DFT results

PBEsol gives In3AsSb2 in Imm2 (+2.25% biaxial strain in the (001) plane) an a of 4.615 Å, a b of 13.84 Å, a c lattice constant of 6.195 Å, a D_calc of 5.566 g/cc, a mean NN distance of 2.719 Å and a smallest first-neighbour distance of indium of 2.655 Å.
PBEsol gives BaPbFeBiO6 in F-43m, cubic (ferromagnetic order) an a of 8.207 Å, a D_calc of 8.476 g/cc and a mean NN distance of 2.119 Å.
PBE+U gives Eu2Ge5N8 in Pmn2_1, orthorhombic an a of 6.069 Å, a b of 7.084 Å and a c lattice constant of 10.01 Å.
r2SCAN gives TaNbMo4P6 in Cm (-3% biaxial strain in the (100) plane) an a of 11.48 Å, a b of 6.255 Å, a c lattice constant of 5.491 Å, a D_calc of 8.093 g/cc, a mean NN distance of 2.428 Å and a smallest first-neighbour distance of molybdenum of 2.404 Å.
PBE predicts that SnAsF in F-43m, cubic has an a of 6.230 Å, a D_calc of 5.842 g/cc, a mean NN distance of 2.697 Å, a smallest first-neighbour distance of arsenic of 2.697 Å and a longest center-to-vertex distance in the As coordination polyhedron of 2.697 Å.
PBE gives NdMn9Si4 in I4/mcm an a of 7.862 Å and a c lattice constant of 11.66 Å.
In experiments on TiC (Fm-3m) at ambient pressure, a = 4.32 Å. In experiments on TiC (face-centred cubic, Fm-3m) at ambient pressure, the density is 4.93 g/cm³ (298 K). PBEsol predicts that cubic titanium monocarbide (at 7.5 GPa) has an a of 4.255 Å, a D_calc of 5.164 g/cc, a mean NN distance of 2.127 Å, a smallest first-neighbour distance of carbon of 2.127 Å, a longest center-to-vertex distance in the C coordination polyhedron of 2.127 Å and a ΔV/V_0 of -2.627 %.
PBE+D3(BJ) gives W4S5Se3 in P3m1 (-2% biaxial strain in the (0001) plane) an a of 3.134 Å, a c lattice constant of 24.92 Å, a D_calc of 8.871 g/cc, a mean NN distance of 2.429 Å, a smallest first-neighbour distance of selenium of 2.517 Å and a longest center-to-vertex distance in the Se coordination polyhedron of 2.518 Å.
PBE predicts that Mo2CrB2 (molybdenum chromium boride) in P4/mbm, tetragonal has an a of 5.823 Å and a c lattice constant of 3.124 Å.
In experiments on PbTiO3 (P4mm) at ambient pressure, the density is 7.9 g/cm³ (single crystal). In experiments on PbTiO3 (tetragonal perovskite, P4mm) at ambient pressure, a = 3.903, c = 4.154 Å (293 K). PBEsol gives tetragonal perovskite PTO (at 5 GPa) an a of 3.872 Å, a c lattice constant of 3.979 Å, a D_calc of 8.437 g/cc, a mean NN distance of 2.014 Å, a smallest first-neighbour distance of lead of 2.550 Å and a longest center-to-vertex distance in the Pb coordination polyhedron of 2.752 Å.
Experiment gives unstrained Zr3Al3C5 (P63/mmc) a = 3.347, c = 27.642 Å (powder, X-ray diffraction) and a density of 5.02 g/cm³ (ceramic). PBE predicts that Zr3Al3C5 (zirconium aluminum carbide) in P6_3/mmc, hexagonal (under uniaxial strain of -1% in the [1-100] direction) has an a of 3.333 Å, a c lattice constant of 27.75 Å, a D_calc of 5.127 g/cc, a mean NN distance of 2.142 Å, a smallest first-neighbour distance of carbon of 1.929 Å and a longest center-to-vertex distance in the C coordination polyhedron of 2.381 Å.
As measured, unstrained MgSiO3 (enstatite, Pbca) has a density of 3.2 g/cm³ (approximate value). PBE gives magnesium metasilicate (MgSiO3) in C2/m, monoclinic (under uniaxial strain of +2.25% in the [010] direction) an a of 12.67 Å, a b of 2.985 Å, a c lattice constant of 5.629 Å, a D_calc of 3.182 g/cc, a mean NN distance of 1.717 Å and a smallest first-neighbour distance of oxygen of 1.605 Å.